DFT results

CsCl-type TlBr (Pm-3m)
functional: r²SCAN+D3
volume: 31.1 Å³/atom
measured: volume = 31.52 Å³/atom (diffraction)

triclinic K2Au2SnS4 (P-1, #2)
functional: HSE06
volume: 29.0 Å³/atom
measured: volume = 26.85 Å³/atom (diffraction)

orthorhombic BaTi4O9 (Pmmn, #59)
functional: LDA
computed minimum direct band gap: 3.10 eV

inyoite (CaB3O3(OH)5·4H2O)
functional: SCAN
remark: it relaxed far from the starting structure
elastic stiffness c33: 51.6 GPa
elastic stiffness c44: 26.5 GPa
elastic stiffness c66: 15.6 GPa

baddeleyite-type HfO2
functional: BLYP
volume: 12.2 Å³/atom
measured: volume = 11.53 Å³/atom (diffraction)

triclinic Pb2V2O5(SeO3)2 (P-1, #2)
functional: MS2
volume: 14.0 Å³/atom
measured: volume = 14.04 Å³/atom (293 K, diffraction)

rhombohedral CoCO3 (R-3c, #167)
functional: optB88-vdW, Reuss's bound, as under hydrostatic pressure
bulk modulus B: 122 GPa
measured: bulk modulus = 125 GPa

magnetite (Fe3O4) (Fd-3m)
functional: PBE+D3
remark: D3 may have made this false; the same as without the splitting, since it is a metal in PBE+D3
highest Γ-point phonon frequency including LO-TO splitting: 616 cm^-1

rutile CrO2 (P42/mnm)
functional: BEEF-vdW
ΔE_f: -1.91 eV atom⁻¹
measured: formation enthalpy = -598 kJ/mol (298 K)

cubic FeV2O4
functional: HSE06+D3
remark: D3 may have made this false
volume: 10.6 Å³/atom
measured: volume = 10.79 Å³/atom (diffraction)

tetragonal Na3MoO4Cl (P4/nmm, #129)
functional: HSEsol
computed minimum direct band gap: 6.10 eV

orthorhombic CsNbB2O6 (Pmn2_1, #31), geometry: r2SCAN
functional: G0W0 from HSE06
computed minimum direct band gap: 6.54 eV

Ag8GeS6 (Pna21)
functional: B3LYP
remark: it relaxed far from the starting structure
ΔE_f: -0.25 eV atom⁻¹
measured: formation enthalpy = -287.9 kJ/mol (powder, 298 K, EMF with Ag4RbI5 solid electrolyte)

rock-salt NaI
functional: AM05
elastic stiffness c33: 28.2 GPa
elastic stiffness c44: 6.7 GPa
elastic stiffness c66: 6.7 GPa
measured: C44 = 7.33 GPa (single crystal, 300 K)

γ-CuBr (F-43m, #216)
functional: RPBE
ΔE_f: -0.23 eV atom⁻¹
measured: formation enthalpy = -104.6 kJ/mol (298 K)

tetragonal TlInSe2 (I4/mcm, #140)
functional: rVV10
cell parameter a: 8.195 Å
unit-cell edge length c: 6.995 Å
measured: a = 8.064, c = 6.833 Å (diffraction)

orthorhombic perovskite NdGaO3
functional: B3LYP
cell parameter a: 5.608 Å
cell parameter along the b axis: 7.786 Å
unit-cell edge length c: 5.466 Å
measured: a = 3.851 Å (perovskite, pseudocubic one-formula cell, on the paper's own axes)

Sn2P2Se6 (P21/c), on the r2SCAN+rVV10 structure
functional: QSGW with the vertex
computed E_gap: 2.08 eV
measured: band gap = 1.73 eV (single crystal)

GdMnO3 (Pnma)
functional: optB88-vdW
cell parameter a: 5.680 Å
cell parameter along the b axis: 7.612 Å
unit-cell edge length c: 5.333 Å
measured: a = 5.318, b = 5.866, c = 7.431 Å (orthorhombic distorted perovskite (Pbnm), single crystal, Pbnm setting, on the paper's own axes)

rock-salt NaBr (Fm-3m)
functional: r²SCAN-L
computed E_gap: 4.82 eV
measured: band gap = 7.1 eV

cubic Laves phase ScCo2
functional: LAK
volume: 14.7 Å³/atom
measured: volume = 13.63 Å³/atom (diffraction)

TiFe (Pm-3m)
functional: r2SCAN
longitudinal sound velocity: 7.30 km/s
v_T: 4.16 km/s
Debye temperature: 586 K
measured: Debye temperature = 529 K (CsCl type, Mossbauer lattice temperature from 78-295 K slope, bare Fe atom mass assumed, 57Fe Mossbauer recoil-free fraction)

Na2In2GeSe6 (Cc), on the r2SCAN+rVV10 structure
functional: B3LYP
computed minimum direct band gap: 2.71 eV
measured: band gap = 2.47 eV (powder, UV-vis-NIR diffuse reflectance)

MnSO4 (Cmcm)
functional: optB88-vdW
remark: in its own antiferromagnetic order
net magnetic moment μ: 0.00 μ_B/atom

gamma-Sn3N4
functional: r²SCANh
cell parameter a: 9.001 Å
measured: a = 9.037 Å (γ, spinel)

chalcopyrite AgInS2
functional: PBE0
ΔE_f: -0.58 eV atom⁻¹

orthorhombic Sb2Se3 (Pnma, #62)
functional: r2SCAN
cell parameter a: 12.448 Å
cell parameter along the b axis: 4.001 Å
unit-cell edge length c: 11.766 Å
measured: a = 11.788, b = 3.979, c = 11.635 Å (300 K, powder XRD, on the paper's own axes)

chalcopyrite CuGaS2 (I-42d)
functional: HSE06
computed minimum direct band gap: 2.15 eV
measured: band gap = 2.43 eV (chalcopyrite, 300 K)

cubic NdB6 (Pm-3m, #221)
functional: RPBE
volume: 10.3 Å³/atom
measured: volume = 10.05 Å³/atom (diffraction)

mullite-type BiMn2O5
functional: PBE+D3
shear modulus (isotropic average): 71.3 GPa
Young's modulus of a randomly oriented polycrystal: 184 GPa
ν_iso: 0.290
elastic stiffness c11: 169 GPa
elastic stiffness c12: 106 GPa
elastic stiffness c13: 91.6 GPa

pyrochlore La2Hf2O7 (Fd-3m, #227)
functional: r²SCAN0
computed minimum direct band gap: 7.13 eV

periclase (MgO)
functional: r²SCAN+D4
remark: without LO-TO splitting
top zone-centre optical mode: 405 cm^-1
measured: highest zone-centre phonon = 401 cm⁻¹ (rocksalt, powder, IR absorption)